Simulation summary

r2SCAN run on AuCu2PSe4 in I-42m finished: mean atomic volume = 21.6 Å^3/atom
HSEsol run on AlB2-type YB2 in P6/mmm finished: theoretical electronic band gap = 0.00 eV [observed: band gap 0 eV (metallic, no gap)]
HISS run on BeCd4Se5 in I-4 finished: theoretical lowest direct bandgap = 2.320 eV
PET-OMat-S+D3(BJ) (machine-learned potential) run on K2ThI2Br4 in C2/m finished: max. Γ phonon freq. (computed cell) = 175.6 1/cm
r2SCAN run on orthorhombic FeS2 finished: mean atomic volume = 13.5 Å^3/atom [observed: volume 13.61 Å³/atom (diffraction)]
r2SCAN run on AlGa3Sb3P in R3m finished: direction-averaged hole mass m_h (harmonic mean) = 0.131 mₑ, max. Γ phonon freq. (computed cell) = 374.8 1/cm, E_mix (ref. Ga4Sb3P and Al4Sb3P, both P-43m) = 2.770 meV per atom
PET-MAD-S 1.6 (machine-learned potential) run on LuSc5N6 in P-3m1 finished: elastic stiffness constant C44 = 165.5 GPa, Poisson's ratio (Voigt–Reuss–Hill average) = 0.167, longitudinal acoustic velocity (polycrystalline average) = 8.467 km s⁻¹, aggregate shear-wave velocity V_S = 5.352 km s⁻¹, Debye temperature derived from elastic moduli = 775.8 K
PBEsol run on CdAgCu in I4mm (remark: doubtful) finished: mean Fermi speed = 12.44 10⁵ m/s
PBEsol run on LaAuAlSi2 in I4mm finished: lowest Γ-point phonon frequency excluding acoustic modes (imaginary reported as negative) = 72.56 1/cm, phonon contribution to the basal-plane electrical resistivity at 300 K = 19.10 uOhm cm, phonon resistivity ρ_ph parallel to c at T = 300 K = 49.17 uOhm cm, electron-phonon interaction constant lambda = 0.507, electronic MFP λ_e (T = 300 K) = 7.930 nm
r2SCAN run on CrSi2 in Fddd, +3% biaxial strain in the (001) plane, other dimensions held (remark: without LO-TO splitting) finished: highest phonon wavenumber at q = 0 (without LO–TO splitting) = 476 1/cm [observed: unstrained CrSi2 (P6422): highest zone-centre phonon 456 cm⁻¹ (single crystal, 295 K, circularly polarised Raman)]
optB88-vdW run on NbTaMo4 in Cmm2 finished: electronic density of states near the Fermi level (within about 0.2 eV) = 0.556 states/eV per atom
OFR2 run on YRhC2 in Amm2 finished: electronic density of states near the Fermi level (within about 0.2 eV) = 0.202 states/eV per atom
r2SCAN run on SrCa3Bi6 in C2 finished: K_0 = 40 GPa
rVV10 run on YLu2F3Br6 in C2/m, +1% uniaxial strain along [001], other dimensions held (remark: without LO-TO splitting) finished: highest phonon wavenumber at q = 0 (without LO–TO splitting) = 501 1/cm
TASK run on Cs2NaIrO6 in Fm-3m (remark: doubtful) finished: direction-averaged hole mass m_h (harmonic mean) = 5.831 mₑ
PBEsol run on PbSi7C8 in P-4m2 finished: lowest Γ-point phonon frequency excluding acoustic modes (imaginary reported as negative) = 81.35 1/cm
MACE-MPA-0 (machine-learned potential) run on HgZnSeS in Cc, +2.4% uniaxial strain along [010] (remark: without LO-TO splitting) finished: highest phonon wavenumber at q = 0 (without LO–TO splitting) = 267 1/cm
r2SCAN run on MgCd3Te4 in Pmm2 finished: lowest Γ-point phonon frequency excluding acoustic modes (imaginary reported as negative) = 33.75 1/cm, mean κ_lat (T = 300 K) = 4.785 W/m-K, orientation-averaged phonon thermal conductivity at 300 K for isotopically pure material = 4.862 W/m-K
vdW-DF2 run on MgZr2In in Fmmm finished: electronic density of states near the Fermi level (within about 0.4 eV) = 0.976 states/eV per atom
r2SCAN run on Ba2Tl2O5 in Ima2, -1.2% biaxial strain in the (001) plane finished: lowest Γ-point phonon frequency excluding acoustic modes (imaginary reported as negative) = -245.5 1/cm
PBEsol run on Rb2Zn2OSeS in Cm finished: m_e* = 0.23 mₑ
PET-MAD-S 1.6 (machine-learned potential) run on CdScAsS in R3m (remark: without LO-TO splitting) finished: highest phonon wavenumber at q = 0 (without LO–TO splitting) = 340 1/cm
r2SCAN run on SnSiGe2 in Fmm2, +1.5% biaxial strain in the (010) plane finished: electronic density of states near the Fermi level (within about 0.2 eV) = 0.030 states/eV per atom, energy difference ΔE with respect to the unstrained lattice = 4.090 meV per atom, mean in-plane stress (negative in compression) = 1.673 GPa
vdW-DF-cx run on Pt3TeS5 in Cm finished: electronic density of states near the Fermi level (within about 0.4 eV) = 0.222 states/eV per atom
HSE06 run on MgAgBr3 in R-3 finished: theoretical lowest direct bandgap = 3.951 eV
PBEsol run on MnZnSe2 in R-3m (remark: not the ground state) finished: K_0 = 67 GPa [observed: Zn0.5Mn0.5Se (alloy): bulk modulus 55 GPa (ultrasonic)]
HSE06 run on CuBC4N4 in P-43m, -1.2% biaxial strain in the (111) plane finished: theoretical electronic band gap = 4.83 eV
LDA run on AlInGaAsP2 in C2221 finished: mean atomic volume = 22.2 Å^3/atom
PET-MAD-S 1.6 (machine-learned potential) run on Ti2ZnGa5 in Cmmm finished: mean atomic volume = 15.4 Å^3/atom
PBEsol run on Ba4SeTe3 in Pmmm, at 6 GPa (remark: doubtful) finished: static dielectric constant ε_0 = 12.4
r2SCAN run on SrGe2Bi in P4/mmm finished: lowest Γ-point phonon frequency excluding acoustic modes (imaginary reported as negative) = -86.25 1/cm
CHGNet 0.3.0 (machine-learned potential) run on WNi4 in I4/m finished: mean atomic volume = 11.7 Å^3/atom [observed: volume 11.67 Å³/atom (diffraction)]